[DFT (r2SCAN)] AgCl2K in P-3m1: volume per atom = 25.6 Å^3/atom
[DFT-LDA] CdHgSTe in R3m, +0.75% (10-10) biaxial strain: volume per atom = 28.9 Å^3/atom
[MACE-MPA-0 (machine-learned potential)] Li4GeO4 in Cmcm: volume per atom = 10.1 Å^3/atom; vs lab value: volume 9.60 Å³/atom (diffraction)
[rigid-ion Morse (force field)] O6Si2Ti in C222, at p = 12 GPa: volume per atom = 14.2 Å^3/atom
[DFT (PBEsol)] BeCdClN in P3m1, at p = 5 GPa: volume per atom = 15.8 Å^3/atom
[MACE-MPA-0 (machine-learned potential)] B4Co4Gd in P42/nmc, ε_[110] = -1.2%, uniaxial: volume per atom = 9.7 Å^3/atom
[DFT (PBEsol)] orthorhombic NaTaO3 in Pnma, at 2 GPa: volume per atom = 11.6 Å^3/atom; vs lab value: NaTaO3 (Pnma) at ambient pressure: volume 11.74 Å³/atom (diffraction)
[DFT (PBEsol)] CdO3Sn in R32: volume per atom = 13.0 Å^3/atom
[DFT (PBEsol)] CdHg2S3 in Cm: volume per atom = 25.3 Å^3/atom
[rigid-ion Morse (force field)] ordered Mg0.5Zn0.5O in C2/m, at p = 10 GPa: volume per atom = 8.8 Å^3/atom
[rev-vdW-DF2] ordered GaTe0.5Se0.5 in R3m, -3.6% (0001) biaxial strain: volume per atom = 26.5 Å^3/atom
[RPBE] RuW in P4/mmm: volume per atom = 15.3 Å^3/atom
[rigid-ion Morse (force field)] LiNbO3-type NiO3Ti, +2% (0001) biaxial strain: volume per atom = 10.4 Å^3/atom; vs lab value: unstrained NiO3Ti (R-3): volume 10.08 Å³/atom (diffraction)
[MACE-MPA-0 (machine-learned potential)] As4MgSi2Zn in I-4, ε_[110] = -3.6%, uniaxial: volume per atom = 23.0 Å^3/atom
[DFT (PBE)] As2KPd2 in P4/mmm: volume per atom = 21.0 Å^3/atom
[r²SCAN+rVV10] SSb2Te2 in R3m: volume per atom = 29.6 Å^3/atom
[PET-OMat-S (machine-learned potential)] gamma′-CFe4, +2% (001) biaxial strain: volume per atom = 10.9 Å^3/atom
[DFT (PBE)] AlMg14Sb in P-6m2, -1.2% (10-10) biaxial strain: volume per atom = 22.2 Å^3/atom
[DFT (r2SCAN)] SSe2Sn3 in Immm: volume per atom = 26.4 Å^3/atom
[DFT (PBEsol)] PtPdNi2Si2Ge2 in Pm: volume per atom = 14.0 Å^3/atom
[vdW-DF-cx] WPt2 in Immm: volume per atom = 15.1 Å^3/atom
[DFT-LDA] Al2GaP3 in P3m1: volume per atom = 19.9 Å^3/atom
[SevenNet-0 (machine-learned potential)] AgCoCu6 in P4/mmm, -2% (001) biaxial strain: volume per atom = 12.4 Å^3/atom
[DFT (PBE)] As2Ni2Sr in I4/mmm, +2.4% (001) biaxial strain: volume per atom = 18.5 Å^3/atom